DFT results

At the revPBE level, a (110) slab of rock salt indium nitride (11.7 Å film) (remark: doubtful: it includes the strain energy of another functional's geometry) shows a surface energy of 1.27 J/m².

According to HSE06@PBE, InGa2Al2As2P3 (Cm) has a calculated band gap of 2.00 eV.

At the GGA-PBEsol level, the (110) surface of Fe2CoPd (P4/mmm) (5.7 Å film) shows a surface energy of 2.35 J/m².

At the optB88-vdW level, ClFNa$_2$ (P4/mmm, no. 123) shows a volume of 18.2 Å³ per atom.

At the SCAN level, zinc blende aluminum phosphide shows a calculated band gap of 1.93 eV. Measurements on AlP (F-43m) find a band gap of 2.41 eV (zincblende, 298 K, indirect).

At the r2SCAN meta-GGA level, LaFeO$_3$ (lanthanum ferrite) (Pm$\bar{3}$m, no. 221) shows a density of states within about 0.4 eV of the Fermi level of 0.311 states/eV per atom, a spin polarisation near the Fermi level of -40.28 % and a largest spin moment on one atom of 3.343 μB. Measurements on LaFeO3 (Pnma) find an ordered moment of 3.77 μB (powder, for Fe, time-of-flight neutron diffraction).

At the SCAN level, ZrGeSi4N8 (F-43m) shows an electron effective mass of 0.29 electron masses.

At the DFT-LDA level, a (10$\bar{1}$0) slab of Sc$_2$Al intermetallic (P6$_3$/mmc, no. 194) (12.6 Å film) shows a calculated band gap of 0.00 eV.

According to GGA-PBEsol, V4C3N (Pm-3m) has a density of states within about 0.4 eV of the Fermi level of 0.595 states/eV per atom.

According to GGA-PBEsol, the (010) surface of ZrTiC2 (Pmmn) (7.2 Å film) has a surface energy of 2.60 J/m².

At the GGA-PBEsol level, Cu$_2$InAlO$_4$ (copper indium aluminum oxide) (R$\bar{3}$m, no. 166) shows a bulk modulus of 152 GPa.

According to DFT-LDA, a substitutional Ni impurity in Fe (iron) (Fm$\bar{3}$m, no. 225) (1 in 27) (remark: doubtful: it includes the strain energy of another functional's geometry) has a substitution energy of 0.22 eV.

At the PBE+D3 level, a (001) slab of beta-AlGaO$_3$ (22.0 Å film) shows an electron affinity of 5.12 eV.

At the GGA-PBE level, Al$_3$AsGa$_2$P$_4$ (R3m, no. 160) shows a bulk modulus of 77 GPa.

According to PET-OMAD-S (machine-learned potential), MgZn$_4$Te$_5$ (magnesium zinc telluride) (R3m, no. 160) has a formation energy of -0.48 eV per atom.

At the LAK level, LiC (lithium carbide) (Immm, no. 71) shows a calculated smallest direct gap of 4.124 eV.

At the PBE+D3(BJ) level, Hf$_2$S$_3$SeSn$_2$Te$_4$ (Pm, no. 6) shows a volume of 27.5 Å³ per atom.

According to GGA-PBEsol, monoclinic ordered Ga<sub>0.5</sub>Al<sub>0.5</sub>InO<sub>3</sub> (Pm) has a mean distance from Al to its 5 nearest neighbours of 2.000 Å and a mean distance from In to its 5 nearest neighbours of 2.152 Å.

According to GGA-PBEsol, Mn$_3$Ga intermetallic (P$\bar{6}$m2, no. 187) has a volume of 11.3 Å³ per atom.

At the DFT-LDA level, the (110) surface of VWSi4 (C2/m) (11.7 Å film) shows a density of states within about 0.2 eV of the Fermi level of 0.499 states/eV per atom.

According to GGA-PBE, the (100) surface of SrLaGaO4 (I4mm) (5.8 Å film) (remark: doubtful: it includes the strain energy of another functional's geometry) has a surface energy of 1.14 J/m².

At the HSE06 hybrid DFT level, a (11$\bar{2}$0) slab of CuPt-ordered AsIn$_2$P (4.2 Å film) shows an ionization energy of 5.62 eV.

At the PBE+D3(BJ) level, a two-dimensional structure of SnCuO$_2$ (tin copper oxide) (P4mm, no. 99) (4 layers) shows a mean distance to the nearest neighbour of 2.031 Å, a height between the outermost atoms of 13.98 Å and a mean spacing of the layers of 4.152 Å.

According to PET-OMat-S (machine-learned potential), the (11-20) surface of PbSnSe2 (R-3m) (8.5 Å film) has a surface energy of 0.19 J/m².

At the GGA-PBEsol level, CdHgTe$_2$ (cadmium mercury telluride) (P3m1, no. 156) shows a lattice constant a of 4.592 Å, a lattice constant c of 7.525 Å, a density of 6.865 g/cm³, a mean distance to the nearest neighbour of 2.813 Å and a shortest distance between two atoms of 2.810 Å.

At the PBE+D3(BJ) level, alpha-SnO (P4/nmm) (under +0.5% of biaxial strain in the (001) plane) shows a lattice constant a of 3.857 Å and a lattice constant c of 4.721 Å. As measured, unstrained SnO (tetragonal, PbO type, P4/nmm) has a = 3.799, c = 4.841 Å (X-ray powder diffraction).

At the GGA-PBE level, a neutral Al-site vacancy (site 2 of 4) in Ta$_3$Al$_5$ intermetallic (Pmmm, no. 47) (32-atom cell) shows a density of states within about 0.4 eV of the Fermi level of 0.478 states/eV per atom.

At the RPBE level, the (11-20) surface of Al2PAs (R-3m) (5.5 Å film) shows a density of states within about 0.2 eV of the Fermi level of 0.559 states/eV per atom.

According to GGA-PBEsol, a (110) slab of AuAlGa intermetallic (F$\bar{4}$3m, no. 216) (4.3 Å film) has a density of states within about 0.2 eV of the Fermi level of 0.464 states/eV per atom.

According to GGA-PBEsol, AlAsInP (Cm, no. 8) (remark: doubtful) has a mean electronic relative permittivity of 10.49 and a long-wavelength refractive index (mean over directions) of 3.239.

At the WC level, KNa intermetallic (Pm$\bar{3}$m, no. 221) (remark: doubtful: it includes the strain energy of another functional's geometry) shows an energy of mixing from K and Na in the Im-3m structure of 15.11 meV/atom.

According to DFT-LDA, TaNbW$_2$S$_8$ (tantalum niobium tungsten sulfide) (Pmm2, no. 25) has a density of states within about 0.4 eV of the Fermi level of 0.422 states/eV per atom.